* thorium iron aluminum germanide Th2FeAl4Ge2 (I4/mmm, tetragonal): r2SCAN largest atomic moment 0.60 μB, magnetisation 0.00 T, size of the spin polarisation at Fermi level 0.00 %, lead of parallel spins over the best other order -7 meV per magnetic atom
* ScCrO3 (Pnma): r²SCAN+U largest atomic moment 2.36 μB, magnetisation 0.00 T, lead of parallel spins over the best other order -14 meV per magnetic atom [measured: ordered moment 2.7 μB (for Cr, at 1.5 K, by neutron diffraction, on a powder)]
* yttrium chromium oxide YCrO4 (I4_1/amd, tetragonal): HSE06 largest atomic moment 0.77 μB, magnetisation 0.15 T, lead of parallel spins over the best other order 1.1 meV per magnetic atom
* perovskite CaTcO3: PBEsol largest atomic moment 1.18 μB, magnetisation 0.00 T, lead of parallel spins over the best other order -201 meV per magnetic atom